First-principles data

| Formula | Symmetry | System | experiment | Method | Result |
|---|---|---|---|---|---|
| EuF2 | Fm-3m | - | volume 16.23 Å³/atom (diffraction) | PBEsol | volume per atom 15.9 Å³/atom |
| CsCl-type CdTm | Pm-3m, No. 221 | - | - | optB88-vdW | bulk modulus B 65 GPa |
| BiTeI (bismuth telluroiodide) | P3m1, No. 156 | - | formation enthalpy -82.58 kJ/mol (298 K, EMF data of Aliev and Babanly 2008) | r²SCAN, corrected for spin-orbit coupling | formation energy from the elements -0.34 eV atom⁻¹ |
| Ni3TeO6 (nickel orthotellurate) | R3, No. 146 | - | formation enthalpy -1265 kJ/mol (powder, 298 K, transpiration vapour pressure) | r²SCAN+D3 | formation energy from the elements -1.20 eV atom⁻¹ |
| NaCl-type sodium bromide | - | - | bulk modulus 20.31 GPa (NaCl structure, Murnaghan fit to 45 kbar, piston displacement compression) | BEEF-vdW | bulk modulus B 19 GPa |
| ZnIn2Te4 (zinc indium telluride) | I-4, No. 82 | geometry optimized at the r²SCAN+rVV10 level | smallest direct gap 1.87 eV (reflectivity) | DD-r²SCANH with spin-orbit coupling | theoretical smallest direct gap 1.64 eV |
| delafossite copper aluminum oxide | R-3m, No. 166 | - | volume 10.04 Å³/atom (diffraction) | LDA | volume per atom 9.6 Å³/atom |
| rutile germanium dioxide | - | - | volume 9.22 Å³/atom (diffraction) | PBEsol, at 300 K with vibrations, on the crystal relaxed again in that | volume per atom 9.5 Å³/atom |
| YCsTe3O8 | R-3, No. 148 | single point on the r2SCAN geometry | - | evGW0 | theoretical smallest direct gap 5.61 eV |
| AlAs (aluminum arsenide) | - | - | C44 57.2 GPa (zinc blende, 300 K) | rev-vdW-DF2 | elastic tensor component C33 106 GPa; elastic tensor component C44 53.2 GPa; elastic tensor component C66 53.2 GPa |
| ZnBa2Si2O7 | C2/c, No. 15 | - | - | r²SCANh | cell length a 8.423 Å; unit cell dimension b 10.731 Å; lattice parameter c 8.433 Å; β angle 111.06 degrees |
| tetragonal cadmium diphosphide | - | - | - | r²SCAN0 | formation energy from the elements -0.23 eV atom⁻¹ |
| Ni3MgC | Pm-3m, No. 221 | - | - | vdW-DF3-opt2 | magnetization M 0.00 Bohr magnetons per atom |
| AlB2-type scandium diboride | P6/mmm, No. 191 | - | a = 3.146, c = 3.518 Å (hexagonal) | PBEsol | cell length a 3.126 Å; lattice parameter c 3.485 Å |
| SnGa4Se7 | Pc, No. 7 | - | band gap 2.55 eV (monoclinic, single crystal) | r2SCAN | theoretical energy gap 2.07 eV |
| C15 Zn2Hf | Fd-3m, No. 227 | - | - | optB86b-vdW | formation energy from the elements -0.23 eV atom⁻¹ |